DFT results

WMoS2Te2 in P-6m2, neutral Te-on-Mo antisite, 24-atom cell, from the pure elements; PBE+D3(BJ); defect formation enthalpy ΔH_f 3.79 eV
AuLiGa in F4̄3m, No. 216, (110) facet, 19.1 Å thick film; PET-MAD-S 1.6 (machine-learned potential); specific surface energy 0.63 J m⁻²
Hf₃S₅Se in P3m1, No. 156, neutral selenium interstitial, vs. pure elements, 36 atoms/cell; rev-vdW-DF2 (remark: doubtful: the cell, or its vacuum, may be too small for this result); defect formation enthalpy ΔH_f 1.97 eV
Ni₂Ga₃ in P3̄m1, No. 164; PBE; cell volume per atom 14.2 A^3/atom [experimental value: volume 13.89 Å³/atom (diffraction)]
β-GaAlO₃; PBE0@PBE; calculated minimum direct band gap 6.095 eV [experimental value: GaAlO3 (alloy, R-3c): band gap 6.45 eV (film, XPS energy-loss onset)]
CsRbPb₂Cl₃IBr₂ in Pmm2, No. 25; PBE0 (remark: doubtful: it includes the strain energy of another functional's geometry); ΔE_mix vs. Pmm2 Cs₂Pb₂Cl₃IBr₂ and Pmm2 Rb₂Pb₂Cl₃IBr₂ 2.418 meV per atom
Ga3Li in R-3m, neutral Ga-on-Li antisite, under -1.6% of biaxial strain in the (111) plane, 36-atom cell, Ga-rich; PBE; defect formation enthalpy ΔH_f 0.23 eV
Ca2Mg3Si in R-3m, Sb substituting for Si, 1 in 4; r2SCAN; near-Fermi-level density of states (DOS, window half-width ≈ 0.4 eV) 0.563 states/eV per atom
NaNbO3 in R3c, (11-20) surface, 8.2 Å film; PBEsol; conduction band minimum below the vacuum level 4.07 eV
Mo₂SiGe in P2₁, No. 4, (100) facet, 4.9 Å thick film; PBE; near-Fermi-level density of states (DOS, window half-width ≈ 0.2 eV) 0.695 states/eV per atom
In₄Se₃S in C2/m, No. 12, atomically thin sheet, 1-layer slab; PBE+D3(BJ); calculated band gap 1.67 eV
Sr3MgSe4 in Pm-3m; PBEsol; cell volume per atom 27.9 A^3/atom
chalcopyrite silver indium telluride; LDA; calculated HOMO-LUMO gap 0.016 eV
CoCu in P6̄m2, No. 187, (112̄0) facet, 6.1 Å thick film; PBEsol; near-Fermi-level density of states (DOS, window half-width ≈ 0.2 eV) 1.123 states/eV per atom; maximum atom-resolved spin moment 1.809 Bohr magnetons
Co₂Cu in P3̄m1, No. 164; PBEsol; near-Fermi-level density of states (DOS, window half-width ≈ 0.2 eV) 0.733 states/eV per atom; average v_F 3.778 10⁵ m/s; spin polarisation in the vicinity of the Fermi level -53.69 %; maximum atom-resolved spin moment 1.621 Bohr magnetons; Voigt–Reuss–Hill shear modulus 92.82 GPa; polycrystalline Young's modulus (Hill) 241.1 GPa
hexagonal cadmium selenide, (101̄0) facet, 7.6 Å thick film; WC (remark: doubtful: it includes the strain energy of another functional's geometry); specific surface energy 0.29 J m⁻²
MgCd2Te3 in P3m1, (11-20) surface, 9.3 Å film; HSE06; ionization potential (IP) 6.01 eV
ZnSiPAs in R3m; LDA; near-Fermi-level density of states (DOS, window half-width ≈ 0.2 eV) 0.063 states/eV per atom
TiCoSi in P31m, No. 157, neutral cobalt-site vacancy, 27-atom simulation cell; PBE; near-Fermi-level density of states (DOS, window half-width ≈ 0.4 eV) 0.740 states/eV per atom
CuAg₂TaS₂Te₂ in Cmm2, No. 35; PBE; mean Ag–neighbor distance (6 nearest neighbors) 2.832 Å
NbWS₂Se₂ in P3m1, No. 156; PBE+D3(BJ); cell parameter a 3.287 Å; c-axis length 12.34 Å
InAlAsBi in R3m, (11-20) surface, 20.1 Å film; r2SCAN; average nearest-neighbour interatomic distance 2.570 Å; vertical distance between the film's topmost and bottommost nuclei 18.50 Å; minimum atomic pair distance r_min 2.411 Å
MgZnCd4O6 in Cm; SevenNet-l3i5 (machine-learned potential); ΔE_f -1.35 eV atom⁻¹
indium monoselenide in R3m, No. 160; PET-OMat-S+D3(BJ) (machine-learned potential); cell volume per atom 29.3 A^3/atom